With DFT (LDA), we obtain for orthorhombic AgF2 a mean atomic volume of 13.0 Å^3/atom. Measurements on it find a volume of 13.59 Å³/atom (diffraction). Calculations on rutile VO2 (P42/mnm, tetragonal) with SevenNet-0 (machine-learned potential) (remark: doubtful: it relaxed to a cell whose proportions differ from the given one's by over 8%) yield a mean atomic volume of 10.3 Å^3/atom. Measurements on it find a volume of 9.77 Å³/atom (diffraction). With DFT (r2SCAN), we obtain for InSb a mean atomic volume of 35.2 Å^3/atom. Experimentally, it has a volume of 33.85 Å³/atom (diffraction). Calculations on L10 NiZn (P4/mmm, tetragonal) with SevenNet-l3i5 (machine-learned potential) yield a mean atomic volume of 12.1 Å^3/atom. In experiments on it, the volume is 12.19 Å³/atom (diffraction). Calculations on ZrPtGe2 (Pmn21, orthorhombic) with DFT (r2SCAN) yield a mean atomic volume of 18.0 Å^3/atom. Calculations on Ta3Nb3CN5 (Pm, monoclinic) with DFT (r2SCAN) yield a mean atomic volume of 11.6 Å^3/atom. With GFN1-xTB (tight binding), we obtain for ordered Al0.5Ga0.5P (Cm, monoclinic) a mean atomic volume of 21.9 Å^3/atom. Calculations on AlIn3Ga4As8 (P3m1) with DFT-PBE yield a mean atomic volume of 25.8 Å^3/atom. Calculations on P2SeS2 (Cm) with PBE+D3(BJ) yield a mean atomic volume of 19.4 Å^3/atom. Calculations on Mn3Pt (P63/mmc) with MACE-MPA-0 (machine-learned potential) yield a mean atomic volume of 13.5 Å^3/atom. When Mn3Pt (Pm-3m) is measured, the volume is 14.08 Å³/atom (diffraction). Calculations on NbW2Mo2 (Fmmm, orthorhombic) with MACE-MPA-0 (machine-learned potential) yield a mean atomic volume of 16.4 Å^3/atom. Calculations on ordered Hf0.5Zr0.5O2 (P21, monoclinic) with MACE-MPA-0 (machine-learned potential) yield a mean atomic volume of 12.0 Å^3/atom.